{"compound": "GaAlBN3", "space_group": "P3m1, trigonal", "system": "at 1.5 GPa", "method": "PET-MAD-S 1.6 (machine-learned potential)", "volume [Å³ per atom]": 9}
{"compound": "Be3B2O6", "space_group": "P4_2/mnm, tetragonal", "method": "PBEsol", "volume [Å³ per atom]": 7}
{"compound": "Al2O3", "space_group": "Pna2_1, orthorhombic", "system": "-2% biaxial strain in the (001) plane", "method": "PET-OMat-S+D3(BJ) (machine-learned potential)", "volume [Å³ per atom]": 9, "experiment": "unstrained Al2O3 (Pna21): volume = 8.97 Å³/atom (diffraction)"}
{"compound": "Ti2IrNiSi2", "space_group": "Pmn2_1, orthorhombic", "system": "+1.5% biaxial strain in the (100) plane", "method": "PBEsol", "volume [Å³ per atom]": 14}
{"compound": "MgY2O4", "space_group": "I4/mmm, tetragonal", "method": "PBEsol", "volume [Å³ per atom]": 12}
{"compound": "In2CO", "space_group": "R-3m, rhombohedral", "system": "-2.4% uniaxial strain along [0001]", "method": "SevenNet-l3i5 (machine-learned potential)", "volume [Å³ per atom]": 14}
{"compound": "TiGe", "space_group": "Fm-3m, cubic", "method": "MACE-MPA-0 (machine-learned potential)", "volume [Å³ per atom]": 17}
{"compound": "K2TiCl6", "space_group": "P21/c", "method": "PBEsol", "volume [Å³ per atom]": 26, "experiment": "K2TiCl6 (Fm-3m): volume = 26.08 Å³/atom (diffraction)"}
{"compound": "Sb2Se3", "space_group": "P6_1, hexagonal", "method": "PET-OMAD-S (machine-learned potential)", "volume [Å³ per atom]": 30, "experiment": "Sb2Se3 (Pnma): volume = 26.92 Å³/atom (diffraction)"}
{"compound": "Ti3C2Si", "space_group": "P63/mmc", "system": "+2.4% biaxial strain in the (0001) plane", "method": "MACE-MPA-0 (machine-learned potential)", "volume [Å³ per atom]": 12, "experiment": "unstrained Ti3C2Si (P63/mmc): volume = 11.96 Å³/atom (diffraction)"}
{"compound": "V4CN3", "space_group": "Pm-3m", "system": "-2.4% uniaxial strain along [001]", "method": "PET-OMat-S (machine-learned potential)", "volume [Å³ per atom]": 9}
{"compound": "cubic BaF2", "space_group": "Fm-3m, cubic", "method": "PBEsol", "volume [Å³ per atom]": 20, "experiment": "volume = 19.86 Å³/atom (diffraction)"}
{"compound": "MoSeS", "space_group": "C2/m, monoclinic", "method": "SevenNet-0+D3(BJ) (machine-learned potential)", "volume [Å³ per atom]": 19}
{"compound": "scheelite-type NaO4I", "space_group": "I41/a", "system": "+3% biaxial strain in the (001) plane", "method": "optB88-vdW", "volume [Å³ per atom]": 15, "experiment": "unstrained NaO4I (I41/a): volume = 14.18 Å³/atom (diffraction)"}
{"compound": "CuPdNiIn", "space_group": "F-43m, cubic", "method": "PW91", "volume [Å³ per atom]": 15}
{"compound": "Sr2ZrTiO6", "space_group": "I4/m, tetragonal", "system": "+0.5% uniaxial strain along [001]", "method": "rigid-ion Morse (force field)", "volume [Å³ per atom]": 13}
{"compound": "TiSiC2", "space_group": "P3m1, trigonal", "system": "+2% biaxial strain in the (0001) plane", "method": "LDA", "volume [Å³ per atom]": 11}
{"compound": "TiVO4", "space_group": "I-4m2", "system": "-2.4% uniaxial strain along [001]", "method": "PBE", "volume [Å³ per atom]": 11}
{"compound": "Hf3ZrO8", "space_group": "Pmm2, orthorhombic", "method": "SevenNet-0 (machine-learned potential)", "volume [Å³ per atom]": 11}
{"compound": "AgLiH2O2", "space_group": "Pm", "system": "at 12 GPa", "method": "PBEsol", "volume [Å³ per atom]": 8}
{"compound": "GeO2", "space_group": "I4_1/amd, tetragonal", "method": "rigid-ion Morse (force field)", "volume [Å³ per atom]": 10, "experiment": "GeO2 (P42/mnm): volume = 9.22 Å³/atom (diffraction)"}
{"compound": "Mg2SnGeO6", "space_group": "R3, rhombohedral", "method": "PBE", "volume [Å³ per atom]": 11}
{"compound": "Hf2CSi", "space_group": "Pmc2_1, orthorhombic", "method": "PET-OMAD-S (machine-learned potential)", "volume [Å³ per atom]": 14}
{"compound": "TiSiO4", "space_group": "P321, trigonal", "method": "PBE", "volume [Å³ per atom]": 19}
{"compound": "rock-salt GeC", "space_group": "Fm-3m, cubic", "system": "-3% biaxial strain in the (001) plane", "method": "GFN1-xTB (tight binding)", "volume [Å³ per atom]": 10}
{"compound": "La2CdMoO6", "space_group": "R-3, rhombohedral", "system": "-1% biaxial strain in the (0001) plane", "method": "MACE-MPA-0 (machine-learned potential)", "volume [Å³ per atom]": 14}
{"compound": "InAgO", "space_group": "P4/mmm", "method": "r2SCAN", "volume [Å³ per atom]": 17}
{"compound": "GeSb2SeTe3", "space_group": "R3m, rhombohedral", "system": "-1.6% biaxial strain in the (0001) plane", "method": "rev-vdW-DF2", "volume [Å³ per atom]": 28}
{"compound": "Mg2CrMoO8", "space_group": "Amm2, orthorhombic", "method": "PET-OMat-S (machine-learned potential)", "volume [Å³ per atom]": 13}
{"compound": "wurtzite ZnSe", "space_group": "P6_3mc, hexagonal", "system": "+0.75% biaxial strain in the (0001) plane", "method": "PBEsol", "volume [Å³ per atom]": 23, "experiment": "unstrained ZnSe (P63mc): volume = 22.39 Å³/atom (diffraction)"}
{"compound": "CdZn5O6", "space_group": "P-4m2, tetragonal", "method": "SevenNet-l3i5 (machine-learned potential)", "volume [Å³ per atom]": 13}
{"compound": "Li4TiCr3O8", "space_group": "C2/m", "method": "PBE+U", "volume [Å³ per atom]": 9}